Calculated properties

When YScAu2Si2 in P3m1 (at 12 GPa) is calculated with MACE-MPA-0 (machine-learned potential), the V/N is 17.3 Å³/atom.
When Nb2MoAl in P42/mmc is calculated with r²SCAN, the formation energy is -0.16 eV atom⁻¹.
When Ca2Ti2O5 in Pmmm is calculated with r²SCAN, the density of electronic states g(E) within roughly 0.2 eV on either side of the Fermi level is 0.329 states/eV per atom.
When orthorhombic perovskite SrZrO3 in Pnma (+1.2% uniaxial strain along [100]) is calculated with HSE, the V/N is 13.9 Å³/atom. In experiments on unstrained SrZrO3 (Pnma), the volume is 13.79 Å³/atom (diffraction).